AgCoAl in No. 107 / PBEsol / volume per atom: 13 Å³ per atom
Mo3S4Se2 in No. 8, two-dimensional crystal, 2-layer / r²SCAN / harmonic average of the effective mass of holes over crystal directions: 0.987 m0
BP in I-4m2, neutral P vacancy, under +1.6% of biaxial strain in the (001) plane, 32-atom cell, P-rich / PBE / defect formation enthalpy ΔH_f: 5.7 eV
(11-20) ordered Sn1.5Ge0.5C surface in No. 156, film 7.5 angstroms in thickness / r²SCAN / conduction band minimum below the vacuum level: 4.2 eV
(010) ordered Hf0.5Zr0.5O2 surface in No. 65, film 3.5 angstroms in thickness / MACE-MPA-0 (machine-learned potential) / surface energy: 1.6 J m-2
ordered WS1.5Se0.5 in No. 8, two-dimensional crystal, 2-layer / HSE06 (remark: doubtful) / conduction band minimum below the vacuum level: 3.3 eV
CGe4Si7 in No. 8 / r²SCAN / density of electronic states g(E) within roughly 0.4 eV on either side of the Fermi level: 0.074 states/eV per atom
Hf2ZrTiN4 in Pmmm, C substituting for N (next to 4 Hf and 2 Ti), 1 in 16 / PBEsol / substitution energy: 1.6 eV
GaSb, (110)-cut slab, roughly 13 Å in thickness, outermost Sb sites occupied by N / PBE / work function Φ: 4.7 eV
α-Sn in Fd-3m, (110) surface, 9.4 Å film, hydrogen-capped / PBE / VBM depth below vacuum: 4.6 eV
fcc Ir in Fm-3m / revPBE / volume per atom: 15 Å³ per atom; vs experimental value: volume 14.15 Å³/atom (diffraction)
(110) MnFeB8 surface in No. 10, film 7.5 angstroms in thickness / LDA / density of electronic states g(E) within roughly 0.2 eV on either side of the Fermi level: 0.334 states/eV per atom / spin polarization ratio near the Fermi energy: -19.39 % / largest atomic spin magnetic moment: 0.530 μ_B